Simulation summary

According to PET-OMat-S (machine-learned potential), Mn3 Si1 (R-3m) has a bulk modulus K of 106 GPa.
At the MS1 level, NiSe (P-3m1) shows a density of states N(E) averaged over approximately E_F ± 0.4 eV of 0.805 states/eV per atom.
At the HSE06+D3 level, a two-dimensional crystal of Sb2 Te3 (P-3m1) (1-layer) shows a calculated energy gap of 1.1 eV. In experiments on bulk Sb2 Te3 (layered quintuple-layer structure, R-3m), the band gap is 0.2 eV (scanning tunneling spectroscopy).
At the DFT (PBEsol) level, Ba2 Nb4 O15 Sr3 (P3m1) shows a calculated energy gap of 2.7 eV.
At the DFT (r2SCAN) level, the (100) surface of Ni3B (Cmcm) (4.1 Å film) shows a surface formation energy of 2.8 J/m2.
According to DFT (r2SCAN), the S_{Br} defect in Ba1 Br2 H2 O7 (C2/c) (substituted fraction x = 1/4) (remark: doubtful) has a calculated widest gap in the density of states around E_F of 2.051 eV.
According to DFT-LDA, the V_{Mo}^{×} defect in Mo1 S4 Ta1 (P-6m2) (24-atom supercell) has a density of states N(E) averaged over approximately E_F ± 0.4 eV of 0.691 states/eV per atom.
According to DFT (PBEsol), the Zr_{Ti} defect in Nb1 Ti2 Zn3 (P4/mmm) (substituted fraction x = 1/8) has a substitutional energy of 0.0 eV.
According to r²SCAN+SOC, a (100)-oriented Ge1 Ti2 surface (P4/nmm) (11.0-Å-thick slab) has a work function φ of 3.9 eV.
According to HISS, a (11-20)-oriented C1 Sc1 Se1 Y1 surface (R3m) (5.4-Å-thick slab) has an IP of 4.0 eV.
According to HISS, a (100)-oriented Cd2 S4 Se1 Zn3 surface (Imm2) (3.9-Å-thick slab) has an IP of 6.9 eV.
At the DFT (r2SCAN) level, the (001) surface of FeCo6Ni5 (Immm) (15.5 Å film) shows a calculated energy gap of 0.0 eV.
At the hybrid DFT (HSE06) level, Ga4 Hg1 P4 Se1 (R3m) shows a mean atomic volume of 22 A^3/atom.
According to DFT (PBEsol), the V_{Sn}^{×} defect (next to 9 Mg and 3 Sn) in Mg4 Sn3 (Immm) (35-atom supercell) has a density of states N(E) averaged over approximately E_F ± 0.4 eV of 0.418 states/eV per atom.
According to SG4, As1 Bi1 Hf4 P2 (P-6m2) (remark: doubtful: it includes the strain energy of another functional's geometry) has a heat of formation of -1.1 eV per atom.
According to hybrid DFT (HSE06), the Se_{i}^{×} defect in ordered PbS0.25Se0.75 (P4/mmm) (32-atom supercell) has a calculated widest gap in the density of states around E_F of 0.742 eV and a calculated occupied-unoccupied gap of 0.742 eV.
According to hybrid DFT (HSE06), a neutral Mg vacancy (site 1 of 3) in CaMg6VO8 (P4/mmm) (32-atom cell, from the pure elements) (remark: doubtful: it includes the strain energy of another functional's geometry) has a ΔE_f of 5.0 eV.
At the r²SCAN+D3(BJ)+SOC level, Mo5 Ta3 (Im-3m) shows a density of states N(E) averaged over approximately E_F ± 0.4 eV of 0.545 states/eV per atom.
According to DFT (PBEsol), the Pb_{Bi} defect in Au2 Bi1 Sn1 (P-6m2) (substituted fraction x = 1/8) has a density of states N(E) averaged over approximately E_F ± 0.4 eV of 0.406 states/eV per atom.
At the DFT (r2SCAN) level, a (11-20)-oriented Ga2 Pt2 Rh1 surface (P-3m1) (8.2-Å-thick slab) shows a work function φ of 4.9 eV.
At the r²SCAN+D3(BJ)-ATM level, the S_{Br} defect in Ba3 Br1 In1 Se4 (Fmmm) (substituted fraction x = 1/4) shows a calculated widest gap in the density of states around E_F of 2.793 eV and a calculated occupied-unoccupied gap of 0.000 eV.
At the r²SCAN+SOC level, the (110) surface of Ta5VMo4 (P4/mmm) (9.0 Å film) (remark: doubtful: it includes the strain energy of another functional's geometry) shows a surface formation energy of 2.8 J/m2.
According to DFT (PBEsol), KNa2Au3P2 (R-3m) has a calculated occupied-unoccupied gap of 0.189 eV.
According to PET-MAD-S 1.6 (machine-learned potential), Ag2 Ba1 In1 Mg1 (I-4m2) (remark: without LO-TO splitting) has a maximum zone-center phonon frequency (no LO-TO splitting) of 184 cm-1.